Calculated properties

formula & space group & case & method & remark & result & experimental value \\
\hline
BaYAu$_2$ & P4/mmm & - & MS-B86bl & - & average Fermi velocity 4.730 10⁵ m/s & - \\
La$_2$Tl$_2$SSe$_3$ & P3m1 & in the unit cell of Y$_2$Tl$_2$SSe$_3$ & PBEsol & without LO-TO splitting & ω$_{max}$(Γ) 258 cm-1 & - \\
WNi$_4$ & R$\bar{3}$m & in the unit cell of WPd$_4$ & AM05 & - & near-Fermi-level density of states (DOS, window half-width ≈ 0.2 eV) 1.904 states/eV per atom; spin polarization near the Fermi level -60.71 %; maximum local spin moment 0.717 Bohr magnetons & - \\
HgZnSeTe & R3m & - & SevenNet-l3i5+D3(BJ) (machine-learned potential) & - & shear modulus (VRH average) 13.95 GPa; Hill-averaged Young's modulus 38.22 GPa; stiffness matrix element C11 72.14 GPa; stiffness matrix element C12 39.29 GPa; stiffness matrix element C13 34.17 GPa; stiffness matrix element C33 81.22 GPa & - \\
Mn2FeZn & P4/mmm & - & MACE-MPA-0 (machine-learned potential) & - & formation energy from the elements 0.1 eV per atom & - \\
CaRhO$_6$I & P312 & - & SevenNet-0 (machine-learned potential) & - & formation energy from the elements -1.2 eV per atom & - \\
Ba$_2$CrSbO$_6$ & Fm$\bar{3}$m & (111)-plane biaxial strain: -0.75% & r²SCAN & - & calculated energy band gap 1.1 eV & - \\
GaAl$_4$BP$_6$ & Cm & - & r²SCAN & without LO-TO splitting & ω$_{max}$(Γ) 655 cm-1 & - \\
BaCa$_2$Ag & P4/mmm & - & r2SCAN+SOC & - & near-Fermi-level density of states (DOS, window half-width ≈ 0.2 eV) 0.999 states/eV per atom; average Fermi velocity 3.146 10⁵ m/s & - \\
Ca2Ag & I4/mmm & - & HSE06 & - & calculated energy band gap 0.0 eV & - \\
ScNbO$_4$ & C2/m & (001)-plane biaxial strain: +2.4% & DSH & - & calculated lowest direct bandgap 6.681 eV & ScNbO4 (P2/c): optical gap = 4.8 eV (from a fit with excitons, not a Tauc plot, at room temperature, by diffuse reflectance, on a powder) \\
IrRhPt10 & I4/mmm & +1.5% biaxial strain in the (001) plane & r²SCAN & - & relative change in the (001) interplanar spacing -1.939 % & - \\
HfZr$_2$ & P6/mmm & - & AM05 & - & near-Fermi-level density of states (DOS, window half-width ≈ 0.2 eV) 0.774 states/eV per atom; average Fermi velocity 3.764 10⁵ m/s & - \\
HfPtCuIn & F-43m & - & r²SCAN & - & near-Fermi-level density of states (DOS, window half-width ≈ 0.2 eV) 0.343 states/eV per atom; average Fermi velocity 4.942 10⁵ m/s; direction-averaged Drude plasma frequency 3.584 eV; directionally averaged resistivity–mean free path product 19.87 10⁻¹⁶ Ω m² & - \\
half-Heusler ZrPtSn & - & - & DSH & - & calculated lowest direct bandgap 1.798 eV & - \\
MgNi$_2$O$_3$ & C2/m & - & r²SCAN & - & shear modulus (VRH average) 113.1 GPa; Hill-averaged Young's modulus 285.3 GPa; maximum local spin moment 1.612 Bohr magnetons; ν$_H$ 0.261; polycrystalline longitudinal sound velocity 7.784 km/s; polycrystalline transverse sound velocity 4.426 km/s & - \\
V$_2$TaMoSi$_4$ & Pmm2 & - & PBEsol & - & formation energy from the elements -0.4 eV per atom & - \\
TiZrCu$_2$ & P4mm & in the unit cell of HfZrCu$_2$ & r²SCAN & - & calculated energy band gap 0.0 eV & - \\
PNO & P32 & - & r2SCAN+D4 & without LO-TO splitting & ω$_{max}$(Γ) 1343 cm-1 & - \\
Rb$_2$LiMoF$_6$ & Fm$\bar{3}$m & - & PBEsol & - & maximum local spin moment 1.891 Bohr magnetons & - \\
Ti$_3$Ru & Pm$\bar{3}$n & - & LDA & doubtful: the cell is unstable against strain in DFT & stiffness matrix element C11 163.2 GPa; stiffness matrix element C12 183.7 GPa; stiffness matrix element C44 -159.9 GPa & - \\
LaAsO$_4$ & I4$_1$/amd & - & HSE06 & - & calculated energy band gap 6.2 eV & - \\
InAlPAs & Pmm2 & -0.75% strain applied along the [001] axis & HSE06 & - & lattice parameter a 4.091 Å; lattice constant b 4.104 Å; c lattice constant 11.50 Å; density ρ 4.261 g cm⁻³; average nearest-neighbor distance 2.480 Å; smallest first-neighbour distance of arsenic 2.462 Å & - \\
TiGeO$_4$ & P$\bar{4}$2$_1$m & - & r2SCAN+rVV10 & - & formation energy from the elements -2.6 eV per atom & - \\
Al2PAs & R3m & +0.75% biaxial strain in the (0001) plane & SCAN & - & average volume per atom 22 A^3/atom & - \\
CaFe$_2$HfO$_6$ & R3 & - & HSE06 & not the ground state & formation energy from the elements -2.5 eV per atom & - \\
In$_2$Ga$_2$AlAs$_5$ & I$\bar{4}$m2 & (001)-plane biaxial strain: -0.8% & PET-OMat-S (machine-learned potential) & - & strain energy 0.895 meV/atom; direction-averaged in-plane stress σ$_{ip}$ (positive for tension) -0.697 GPa & - \\
MoPd2 & Immm & - & r2SCAN+SOC & - & calculated energy band gap 0.0 eV & - \\
TeSe$_2$ & C2 & +1.6% strain applied along the [010] axis & HSE06+D3 & - & lowest zone-centre optic mode frequency (negative when imaginary) 93.60 cm-1 & - \\
BaTa$_2$O$_6$ & P$\bar{3}$1m & (11$\bar{2}$0)-plane biaxial strain: +3% & HSE06 & - & calculated lowest direct bandgap 6.038 eV & unstrained BaTa2O6 (tetragonal, P4/mbm): band gap = 3.8 eV \\
CsRb3AuICl2 & Pm & - & PBEsol+D3(BJ) & doubtful & hole eff. mass (directional harmonic avg.) 1.617 m_e & - \\
Cd2Zn3STe4 & R3m & - & PBEsol & without LO-TO splitting & ω$_{max}$(Γ) 303 cm-1 & - \\